First-principles data

(110)-oriented NaCl surface, 8.1 Å film by HSE06@PBE -> electron affinity (EA) 1.79 eV [measured: NaCl (Fm-3m): electron affinity = 0.8 eV (published photoelectric threshold minus luminescence-excitation gap)]
(11$\bar{2}$0)-oriented MoSiC$_{2}$ surface (P6$_{3}$mc, #186), 4.7 Å film by PBE -> electronic density of states near the Fermi level (within about 0.2 eV) 0.395 states/eV per atom
MnCrIr6Si8 (R3) by RPBE -> electronic density of states near the Fermi level (within about 0.4 eV) 0.490 states/eV per atom, spin polarization near E$_{F}$ -7.62 %, maximum site-projected spin moment 1.739 Bohr magnetons
(110)-oriented zircon-type ZrSiO$_{4}$ surface, 9.4 Å film by LAK -> electron affinity (EA) 3.41 eV
(010)-oriented CoIn$_{2}$Na$_{3}$O$_{6}$ surface (C2/m, #12), 14.1 Å film by r2SCAN -> VBM depth below vacuum 4.08 eV
Ga$_{2}$FeMnF$_{10}$ (C2/m, #12) by PBEsol -> V/N 12.9 Å³/atom
(100)-oriented Ni$_{2}$SrGe$_{2}$ surface (I4/mmm, #139), 12.4 Å film by PBE -> surface energy γ 1.18 J m⁻²
TlInS2-II (R-3m), neutral Cu interstitial, 28-atom cell, from the pure elements by optB86b-vdW (remark: doubtful: it includes the strain energy of another functional's geometry) -> E$_{f}$ 1.39 eV
rock-salt LiBr (Fm-3m), neutral Br vacancy, 54-atom cell by r2SCAN -> net spin magnetization integrated over the cell 1 Bohr magnetons, maximum site-projected spin moment 0.023 Bohr magnetons
4H-CdI2 (P63mc) by PBE+D3(BJ) -> lattice parameter a 4.241 angstrom, c 13.64 angstrom, volumetric mass density 5.726 g/cm³, average nearest-neighbor distance ⟨d$_{NN}$⟩ 2.997 angstrom, average interlayer spacing 6.820 angstrom [measured: a = 4.24, c = 13.67 Å (Cd(OH)Cl type (C27)), density = 5.67 g/cm³]
AuAl$_{3}$ (Pm$\bar{3}$m, #221) by WC -> electronic density of states near the Fermi level (within about 0.4 eV) 0.408 states/eV per atom
(110)-oriented Ni$_{2}$CoFe surface (Pmmm, #47), 8.0 Å film by PBEsol -> magnetic moment per atom 1.43 μB/atom